DFT results

Crystal & Space group & Case & Method & Remark & Result & measured \\
\hline
ScCu2Sn3 & P6/mmm, no. 191 & constrained to the ScCu2Al3 lattice & MS-B86bl & - & DOS near EF (about ±0.2 eV) 0.430 states/eV per atom & - \\
LiHgBr3 & C2/m, no. 12 & - & HSE06+D3(BJ) & - & effective mass of electrons 0.38 m_e & - \\
rock salt CdS & Fm-3m, no. 225 & (001) biaxial strain, ε∥ = +2%, ε⊥ = 0 & HSE06 & - & calculated energy band gap 0.85 eV & unstrained CdS (phase not stated): band gap 2.42 eV (direct, bulk) \\
Sr4SnSe5 & R-3m, no. 166 & - & LDA & - & effective mass of electrons 0.28 m_e & - \\
W3Ge & Pm-3n, no. 223 & - & r2SCAN & without LO-TO splitting & maximum zone-center phonon frequency (no LO-TO splitting) 249 cm-1 & - \\
K3ClBr2 & P-3m1 & - & PBEsol+SOC & - & heat of formation -1.90 eV/atom & - \\
ordered Ba0.5Ca0.5F & C2/m, no. 12 & - & BLYP & - & average volume per atom 26.9 A^3/atom & - \\
ScW2B4 & Immm & - & r2SCAN & - & calculated density 10.83 g/cm^3; mean nearest-neighbor separation 2.056 Å; lattice constant a 3.110 Å; b 3.269 Å; unit-cell parameter c 13.75 Å; mean bond length between the W site and its 7 nearest neighbours 2.363 Å & - \\
Hf2Zr2C & P-3m1 & - & r²SCAN+rVV10 & - & average volume per atom 19.0 A^3/atom & - \\
RbLi2BiBr3Cl3 & P1, no. 1 & (100) in-plane biaxial strain of -1% & r2SCAN & - & frequency of the lowest Γ-point optical mode (negative values denote imaginary frequencies) 37.87 cm-1; direction-averaged optical dielectric constant 2.953; direction-averaged n(0) 1.718 & - \\
LaYV2O8 & I-4m2, no. 119 & - & revTPSS & doubtful & mh* (harmonic average over directions) 4.138 m_e & - \\
CSi4 & C2/m, no. 12 & - & r2SCAN & - & average volume per atom 15.7 A^3/atom & - \\
Rb2MgSiO4 & I-42m & - & PBEsol & - & heat of formation -2.20 eV/atom & - \\
BaSrAuAg & F-43m & - & r2SCAN & - & room-temperature resistivity 26.3 μΩ cm & - \\
Mn2C & Pnnm, no. 58 & - & r2SCAN & - & average volume per atom 10.6 A^3/atom & - \\
Ta5Ru & Cmmm & +4.5% uniaxial strain along [100], other dimensions held & r2SCAN & - & mean nearest-neighbor separation 2.769 Å; minimum distance from Ru to its nearest neighbors 2.733 Å; maximum first-shell Ru–neighbour separation r_max 2.913 Å & - \\
RbAuH2I4 & I222, no. 23 & - & HISS & - & average volume per atom 34.8 A^3/atom & - \\
ordered GeS0.5Te1.5 & Cm, no. 8 & (001) in-plane biaxial strain of +1.6% & HSE06+D3(BJ) & doubtful: a label or description may not fit the structure that was computed & calculated energy band gap 0.45 eV & - \\
In4Al2NP5 & Pm, no. 6 & - & HSE06 & - & calculated lowest direct band-gap energy E_dir 0.445 eV; mh* (harmonic average over directions) 0.217 m_e & - \\
Tl2NbIO6 & R3m, no. 160 & - & PBEsol & - & total (electronic + ionic) dielectric constant 23.3 & - \\
Ti2NbSi2 & P4/mbm, no. 127 & - & PBEsol & - & DOS near EF (about ±0.4 eV) 0.504 states/eV per atom & - \\
Ag2HgZrSTe3 & Cm & - & PBEsol & - & bulk elastic modulus 32 GPa & - \\
BaSr3Ni4Si4 & I4mm, no. 107 & pressure: 4 GPa & PBEsol & - & DOS near EF (about ±0.4 eV) 0.695 states/eV per atom & - \\
V2WRu & Fm-3m, no. 225 & pressure: 3 GPa & r2SCAN & - & lattice constant a 6.029 Å; calculated density 11.73 g/cm^3; mean nearest-neighbor separation 2.610 Å; mean bond length between the Ru site and its 8 nearest neighbours 2.610 Å & - \\
ZnHgSeTe & Cm & - & r2SCAN & - & average volume per atom 28.9 A^3/atom & - \\
CuSnAsTe & R3m, no. 160 & - & LDA & - & DOS near EF (about ±0.2 eV) 0.195 states/eV per atom; mean Fermi speed 4.887 10⁵ m/s & - \\
HgAl4As4S & R3m & - & r2SCAN & - & calculated density 4.551 g/cm^3; mean nearest-neighbor separation 2.426 Å; lattice constant a 4.033 Å; unit-cell parameter c 49.75 Å; mean bond length between the Al site and its 4 nearest neighbours 2.449 Å & - \\
Mg2CdZn2Se5 & R3m, no. 160 & (0001) in-plane biaxial strain of +1.5% & MN12-L & - & calculated lowest direct band-gap energy E_dir 1.514 eV & - \\
tetragonal Fe2B & I4/mcm & at 8 GPa & LDA & doubtful & average volume per atom 8.0 A^3/atom & Fe2B (I4/mcm) at ambient pressure: volume 9.24 Å³/atom (diffraction) \\
Ti6IrSb & Pm-3, no. 200 & - & PBEsol & - & heat of formation -0.51 eV/atom & - \\
LaYO3 & P2_1/m, no. 11 & - & LDA & - & heat of formation -3.80 eV/atom & - \\
Mo2Ru3Ni & P3m1 & +0.75% shear strain between [11-20] and [1-100] & PBEsol & - & DOS near EF (about ±0.2 eV) 1.052 states/eV per atom; strain-induced change in total energy 0.212 meV/atom; stress in shear 0.695 GPa & - \\